DFT results

| Crystal | Symmetry | System | Functional | Computed band gap [eV] | experimental value |
|---|---|---|---|---|---|
| C14 Mg2Ca | - | - | PBEsol+D3(BJ)+U | 0.00 | - |
| cubic GeTiO3 | - | - | GW (G0W0 from PBE) | 3.14 | - |
| Sn4S7Se | No. 160 | +2% uniaxial strain along [0001] | DFT-PBE | 1.02 | - |
| InGa2N3 | No. 164 | - | DFT-HSE06 | 1.45 | - |
| Ga2PN | No. 115 | - | DFT (LDA) | 0.00 | - |
| AlGa3PAs3 | No. 8 | +1.6% biaxial strain in the (010) plane | GLLB-SC | 1.40 | - |
| CuIrMo2 | No. 25 | - | LAK | 0.00 | - |
| AlTiAs2 | No. 115 | - | TPSS | 0.00 | - |
| calcium hydride iodide | - | ultrathin sheet | PBE0@PBE | 5.79 | - |
| MoVS2Te2 | P3m1 | - | rVV10 | 0.00 | - |
| Li6PAs | No. 187 | - | HSE06@PBE | 1.28 | - |
| B2 MgAg | Pm-3m | on the lattice of MgMn | DFT (LDA) | 0.00 | unstrained MgAg (Pm-3m): band gap = 0 eV (metallic, no gap) |
| ZrNb2 | Fd-3m | - | DFT-PBEsol | 0.00 | - |
| LuLaF6 | No. 10 | - | PBE0 | 9.78 | - |
| Ga3InSe4 | No. 156 | - | HSE06+D3(BJ) | 1.38 | - |
| Si2GeO6 | C222 | - | HSE06@PBE | 6.66 | - |
| ZnCdS2 | No. 115 | on the lattice of CdZnSe2 | LDA (VWN) | 0.68 | - |
| NbWSe4 | No. 187 | - | DFT-PBEsol | 0.00 | - |
| α′-InAg3 | - | at 5 GPa | DFT-PBEsol | 0.00 | - |
| cubic perovskite lead metastannate | No. 221 | at 4 GPa | DFT-r2SCAN | 2.50 | PbSnO3 (Fd-3m) at ambient pressure: band gap = 2.8 eV (powder, UV-vis diffuse reflectance) |
| SnZnMgSe4 | No. 82 | +1.5% shear strain between [001] and [100] | DFT-PBEsol | 1.17 | - |
| Cu3NaO2 | No. 166 | at 2.5 GPa | DFT-HSE06 | 2.76 | - |
| BiSbSe2Te | R3m | - | B3LYP | 1.00 | BiSbSe2Te (phase not stated): band gap = 0.3 eV (single crystal, approximate, bulk gap of topological insulator) |
| PbHgBaSe3 | No. 174 | at 4 GPa | HSE06+D3(BJ) | 0.00 | - |
| silica | No. 180 | +2.4% biaxial strain in the (10-10) plane, other dimensions held | HSE06@PBE | 7.08 | unstrained SiO2 (phase not stated): band gap = 9.0 eV (300 K) |
| HfTi3N4 | C2/m | -2.4% biaxial strain in the (100) plane | DFT-PBE | 0.00 | - |
| stannous fluoride | No. 92 | - | DFT (LDA) | 3.16 | - |
| La2NCl3 | Ibam | - | DFT-PBEsol | 3.28 | - |
| TaTiRe2 | P2/m | -0.5% biaxial strain in the (001) plane | DFT-PBEsol | 0.00 | - |
| PbPS3 | - | ultrathin sheet, +4% biaxial strain in its plane | DFT-HSE06 | 2.37 | - |
| VTiO3 | No. 161 | - | DFT-PBE | 0.00 | - |
| Cd2AsCl | No. 156 | - | DFT (LDA) | 0.00 | - |